Calculated properties

| compound | space group | case | functional | remark | highest zone-center phonon [cm⁻¹] | observed |
|---|---|---|---|---|---|---|
| cubic Laves phase Co2Ti | - | +3% biaxial strain in the (110) plane | DFT-HSE06 | without LO-TO splitting | 370 | - |
| Mg2Pd3As | R-3m | - | SevenNet-0 (machine-learned potential) | without LO-TO splitting | 257 | - |
| HfBaAs2O8 | C2/m | at 8 GPa | DFT-PBEsol | without LO-TO splitting | 931 | - |
| h-BN | P63/mmc | +1% uniaxial strain along [11-20], other dimensions held | r2SCAN+rVV10 | without LO-TO splitting | 1342 | unstrained BN (hexagonal layered (h-BN), P63/mmc): highest zone-centre phonon = 1365 cm⁻¹ (powder, Raman spectroscopy) |
| VSnTa2S8 | Pmm2 | - | r2SCAN+D3(BJ) | without LO-TO splitting | 397 | - |
| Os6AlSi | P4/mmm | on the lattice of Ni6AlSi | DFT-PBEsol | without LO-TO splitting | 498 | - |
| NaCu4P3 | R-3m | - | DFT-HSE06 | without LO-TO splitting | 310 | - |
| SnHgCu2S4 | I-42m | -0.8% uniaxial strain along [100] | MACE-MPA-0 (machine-learned potential) | without LO-TO splitting | 316 | - |
| MoC | Cmcm | at 8 GPa | HSE12 | without LO-TO splitting | 586 | - |
| ZnNbF6 | P312 | at 20 GPa | DFT-PBEsol | without LO-TO splitting | 676 | - |
| AgTaHf | P4/nmm | - | DFT-PBEsol | without LO-TO splitting | 170 | - |
| Au3Ru | P-6m2 | - | DFT-PBEsol | without LO-TO splitting | 195 | - |
| MgSnF6 | Fm-3m | - | DFT-r2SCAN | without LO-TO splitting | 661 | - |
| ScLaO3 | P2_1/m | - | DFT-r2SCAN | without LO-TO splitting | 609 | - |
| BeKSb | P-6m2 | - | DFT-HSE06 | without LO-TO splitting | 513 | - |
| In4NAs2P | R3m | - | PET-OMat-S (machine-learned potential) | without LO-TO splitting | 467 | - |